Within HSE06@PBE, tetragonal Sr2InNbO6 (P4/mmm) is found to have a computed minimum direct energy gap of 3.800 eV. Within r²SCAN+rVV10, A-type yttria (P-3m1) is found to have a computed minimum direct energy gap of 5.261 eV. When Y2O3 (Ia-3) is measured, the band gap is 5.6 eV (approximate). Within r²SCAN, sellaite (magnesium fluoride) (-0.8% uniaxial strain along [110]) is found to have a computed minimum direct energy gap of 7.824 eV. Experiment gives unstrained MgF2 (P42/mnm) a band gap of 12.0 eV. Within vdW-DF-cx, Mg2SnSiN4 (I-4) (-1% biaxial strain in the (001) plane) is found to have a computed minimum direct energy gap of 2.598 eV. Within HSE06@PBE, 4H-silicon carbide (P63mc) is found to have a computed minimum direct energy gap of 4.411 eV. In the lab, SiC (3C, F-43m) shows a smallest direct gap of 6.0 eV (298 K). CSn3O8 (R3m) (on the lattice of CTi3O8) was studied in r²SCAN+D3(BJ)-ATM, where its computed minimum direct energy gap equals 1.211 eV. rhombohedral B2CS (R3m) (+2.4% biaxial strain in the (11-20) plane) was studied in GGA-PBEsol, where its computed minimum direct energy gap equals 2.530 eV. NaH6SO6F (R3) was studied in HSEsol, where its computed minimum direct energy gap equals 6.791 eV. rhombohedral Zn2SnGeO6 (R3) (+0.75% biaxial strain in the (0001) plane) was studied in GGA-PBE, where its computed minimum direct energy gap equals 1.149 eV. Within GW (G0W0@PBE), trigonal zinc silicon nitride (P3m1) (+0.75% biaxial strain in the (0001) plane) is found to have a computed minimum direct energy gap of 1.889 eV. Within TPSS, cubic LiPb2O6I (Fm-3m) (+3% biaxial strain in the (111) plane) is found to have a computed minimum direct energy gap of 2.337 eV. tetragonal Ba2SnTiO6 (P4mm) (+3% shear strain between [001] and [100]) was studied in HSE03, where its computed minimum direct energy gap equals 4.345 eV. orthorhombic GaAl5Sb6 (Pmm2) was studied in GGA-PBE, where its computed minimum direct energy gap equals 1.076 eV. monoclinic zirconium dioxide (P21/c) was studied in HSE, where its computed minimum direct energy gap equals 5.277 eV. Experimentally, ZrO2 (P21/c) has a smallest direct gap of 5.3 eV (monoclinic, electron energy loss spectroscopy). berlinite (aluminium phosphate) (+1.6% biaxial strain in the (0001) plane) was studied in PBE0@PBE, where its computed minimum direct energy gap equals 8.399 eV. orthorhombic ordered Mg0.5Zn0.5O (Pmc21) was studied in RPBE, where its computed minimum direct energy gap equals 2.096 eV. Experiment gives Mg0.5Zn0.5O (alloy, P63mc) a band gap of 4.5 eV (film). Within PBE0@PBE, orthorhombic CSi3O8 (Cmmm) is found to have a computed minimum direct energy gap of 4.892 eV. Within GW (G0W0@PBE), cubic boron nitride is found to have a computed minimum direct energy gap of 11.05 eV. In experiments on BN (hexagonal (layered), P63/mmc), the smallest direct gap is 6.42 eV (film, 300 K, photocurrent excitation spectroscopy). Within LDA (VWN), CdI2-type hafnium diselenide (+0.8% biaxial strain in the (0001) plane) is found to have a computed minimum direct energy gap of 1.193 eV. Experimentally, unstrained HfSe2 (1T, P-3m1) has a smallest direct gap of 2.02 eV (reflectivity). 1T-SnSe2 (P-3m1) was studied in r²SCAN+rVV10, where its computed minimum direct energy gap equals 1.185 eV. Experimentally, it has a smallest direct gap of 1.97 eV (CdI2 type, single crystal, 77 K, allowed direct transitions, optical absorption edge). Within HSE, half-Heusler TiNiGe (F-43m) is found to have a computed minimum direct energy gap of 1.852 eV. Pb2ZrTiO6 (Pmm2) (+2.25% biaxial strain in the (010) plane, other dimensions held) was studied in PBE0, where its computed minimum direct energy gap equals 4.379 eV. Within WC, Ga2BP3 (Imm2) (at 20 GPa) is found to have a computed minimum direct energy gap of 0.816 eV. chalcopyrite magnesium silicon arsenide (I-42d) was studied in PBEsol+D3(BJ), where its computed minimum direct energy gap equals 1.117 eV. In experiments on it, the band gap is 1.83 eV.